ScWTcOs (F-43m) by r2SCAN → formation energy from the elements -0.3 eV atom⁻¹
β-brass (CuZn) by r2SCAN+rVV10 → formation energy from the elements -0.1 eV atom⁻¹ [measured: formation enthalpy -23.9 kJ/mol, or -0.124 eV/atom]
Ni<sub>2</sub>P (P-62m, no. 189) by r2SCAN → formation energy from the elements -0.5 eV atom⁻¹ [measured: formation enthalpy -44 kcal/mol (298 K)]
LiZn<sub>2</sub>Al (Pmmn, no. 59) by r2SCAN → formation energy from the elements -0.2 eV atom⁻¹
PtGa<sub>2</sub>Cl<sub>6</sub> (Fm-3m, no. 225) by rev-vdW-DF2 → formation energy from the elements -0.8 eV atom⁻¹
Y<sub>6</sub>WO<sub>12</sub> (R-3, no. 148) by r2SCAN → formation energy from the elements -3.6 eV atom⁻¹ [measured: formation enthalpy -6694 kJ/mol, or -3.6515 eV/atom]
Li2NiIn (F-43m) by r2SCAN → formation energy from the elements -0.2 eV atom⁻¹
LaNbO<sub>4</sub> (P2<sub>1</sub>, no. 4) by r2SCAN → formation energy from the elements -3.4 eV atom⁻¹
NbBeSi (P6<sub>3</sub>/mmc, no. 194) by r2SCAN → formation energy from the elements -0.4 eV atom⁻¹
Sc<sub>2</sub>O<sub>2</sub>ICl (Pmm2, no. 25) by r2SCAN+D4 → formation energy from the elements -3.1 eV atom⁻¹
Li<sub>2</sub>AuIn<sub>2</sub> (I4<sub>1</sub>/amd, no. 141) by r2SCAN → formation energy from the elements -0.4 eV atom⁻¹
ZrNCl (P4/nmm, no. 129) by r2SCAN → formation energy from the elements -1.9 eV atom⁻¹
KCd<sub>6</sub>(P<sub>3</sub>O<sub>10</sub>)(P<sub>2</sub>O<sub>7</sub>)<sub>2</sub> (P2<sub>1</sub>/m, no. 11) by r2SCAN → formation energy from the elements -2.2 eV atom⁻¹
(CF<sub>4</sub>)(ClF) (R3m, no. 160) by rev-vdW-DF2 → formation energy from the elements -1.5 eV atom⁻¹
HfTe<sub>3</sub> (Pmmn, no. 59) by rev-vdW-DF2 → formation energy from the elements -0.6 eV atom⁻¹
Li<sub>3</sub>LaI<sub>6</sub> (C2/m, no. 12) by r2SCAN+rVV10 → formation energy from the elements -1.5 eV atom⁻¹
TlAgHfTe<sub>3</sub> (Cmcm, no. 63) by r2SCAN → formation energy from the elements -0.6 eV atom⁻¹
MgPtGe (Pnma, no. 62) by r2SCAN → formation energy from the elements -0.6 eV atom⁻¹
PtSi<sub>2</sub>P<sub>2</sub> (P2<sub>1</sub>, no. 4) by r2SCAN+rVV10 → formation energy from the elements -0.5 eV atom⁻¹
NaZnSi (P4/nmm, no. 129) by r2SCAN → formation energy from the elements 0.0 eV atom⁻¹
LaIn<sub>3</sub>O<sub>6</sub> (R3, no. 146) by HSE06 → formation energy from the elements -2.1 eV atom⁻¹
ThAg<sub>2</sub> (I4/mmm, no. 139) by PBEsol → formation energy from the elements -0.1 eV atom⁻¹
As<sub>8</sub>O<sub>4</sub> (I-42m, no. 121) by r2SCAN → formation energy from the elements -0.5 eV atom⁻¹
Na<sub>2</sub>Ti<sub>2</sub>OTe<sub>2</sub> (I4/mmm, no. 139) by r2SCAN+rVV10 → formation energy from the elements -1.4 eV atom⁻¹